{"compound": "orthorhombic MgGeN2", "space_group": "Pna21", "system": "(010) surface, 9.9 Å film", "method": "GGA-PBEsol", "electron affinity [eV]": 3.36}
{"compound": "SbSe3", "space_group": "#123", "method": "GGA-PBEsol", "lattice constant a [Å]": 2.888, "lattice constant c [Å]": 11.31, "density [g/cm³]": 6.315, "mean distance to the nearest neighbour [Å]": 2.811, "shortest distance between two atoms [Å]": 2.794}
{"compound": "α-SnO", "space_group": "P4/nmm", "expt.": "a = 3.81 Å (tP4), density = 6.446 g/cm³ (tetragonal)", "method": "PBE+D3(BJ)", "lattice constant a [Å]": 3.837, "lattice constant c [Å]": 4.757, "density [g/cm³]": 6.388, "mean distance to the nearest neighbour [Å]": 2.242, "mean spacing of the layers [Å]": 4.757}
{"compound": "H5As3O10", "space_group": "#2", "method": "r²SCAN+D3(BJ)", "calculated widest gap near the Fermi level [eV]": 4.088, "calculated gap between filled and empty levels [eV]": 4.088}
{"compound": "CuAlTe2", "space_group": "#166", "method": "SevenNet-l3i5 (machine-learned potential)", "shear modulus (Hill average) [GPa]": 22.36, "Young's modulus (Hill average) [GPa]": 59.55, "elastic constant C11 [GPa]": 101.7, "elastic constant C12 [GPa]": 39.64, "elastic constant C13 [GPa]": 39.93, "elastic constant C33 [GPa]": 89.30}
{"compound": "CaCl2", "space_group": "#164", "method": "PET-MAD-S 1.6+D3(BJ) (machine-learned potential)", "shear modulus (Hill average) [GPa]": 9.98, "Young's modulus (Hill average) [GPa]": 25.20, "Poisson's ratio (Hill average)": 0.263}
{"compound": "ordered ZrPtSe0.5S3.5", "system": "two-dimensional crystal", "method": "GGA-PBE", "remark": "doubtful", "electron affinity [eV]": 5.24}
{"compound": "HfSiSe", "space_group": "#129", "system": "neutral H interstitial (H(i)), 24-atom cell, from the pure elements", "method": "r²SCAN", "remark": "doubtful: it includes the strain energy of another functional's geometry", "defect formation energy [eV]": 0.90}
{"compound": "1T-RhTe2", "space_group": "#164", "expt.": "RhTe2 (Pa-3): volume = 22.27 Å³/atom (diffraction)", "method": "GGA-PBEsol", "volume [Å³/atom]": 23.2}
{"compound": "beta-Sn3N4", "expt.": "Sn3N4 (γ, spinel, Fd-3m): band gap = 1.55 eV", "method": "HSE06@PBE", "calculated widest gap near the Fermi level [eV]": 1.313, "calculated gap between filled and empty levels [eV]": 1.313}
{"compound": "Hg2MgS2Se", "space_group": "#119", "system": "(100) slab, 6.3 Å film", "method": "HSE03", "calculated smallest direct gap [eV]": 1.712}
{"compound": "rock-salt SnC", "system": "(001) slab, 9.5 Å film", "method": "GGA-PBEsol", "surface energy [J/m2]": 0.82}
{"compound": "α-GeTe", "system": "(11-20) slab, 6.2 Å film", "expt.": "GeTe (R3m): electron affinity = 4.2 eV (2e+20 carriers per cm³, from Al-Al2O3-GeTe junction, tunnelling)", "method": "GGA-PBEsol", "electron affinity [eV]": 4.38}
{"compound": "MgSn2O3", "space_group": "Cmc21", "system": "sheet, 1 layer", "method": "PBE+D3(BJ)", "ionization energy [eV]": 4.96}
{"compound": "ordered Ba0.5Sr0.5F2", "space_group": "#123", "method": "LDA", "remark": "doubtful: it includes the strain energy of another functional's geometry", "energy of mixing from BaF2 and SrF2 in the Fm-3m structure [meV/atom]": 15.41}
{"compound": "tetragonal SrHfO3", "system": "(100) slab, 5.8 Å film", "method": "GGA-PBEsol", "electron affinity [eV]": 1.21}
{"compound": "WTeS", "space_group": "#12", "system": "two-dimensional crystal, 1 layer", "method": "RPBE", "electron affinity [eV]": 3.15}
{"compound": "SnSi5Ge5C", "space_group": "#6", "method": "GGA-PBE", "energy of formation [eV/atom]": 0.22}
{"compound": "4H-ZnS", "space_group": "P63mc", "system": "under +1.6% of biaxial strain in the (0001) plane", "expt.": "unstrained ZnS (4H, P63mc): band gap = 3.85 eV", "method": "HSEsol", "calculated widest gap near the Fermi level [eV]": 3.221, "calculated gap between filled and empty levels [eV]": 3.221}
{"compound": "CoNiCu", "space_group": "P3m1", "method": "PET-OMat-S (machine-learned potential)", "energy of formation [eV/atom]": 0.05}
{"compound": "CuPt-ordered GaAlAs2", "space_group": "R3m", "system": "(11-20) surface, 8.0 Å film", "method": "HSE06@PBE", "calculated band gap [eV]": 1.74}
{"compound": "ordered Hf0.5Zr0.5Cl4", "space_group": "#3", "method": "PBE+D3(BJ)", "calculated band gap [eV]": 3.61}
{"compound": "CdGeP2", "space_group": "R3m", "method": "GGA-PBEsol", "density of states within about 0.2 eV of the Fermi level [states/eV per atom]": 0.260}
{"compound": "Lu2LaIn5Ga4", "space_group": "#25", "system": "neutral La-on-In antisite (LaIn) (site 5 of 5), 24-atom cell", "method": "GGA-PBEsol", "density of states within about 0.4 eV of the Fermi level [states/eV per atom]": 0.473}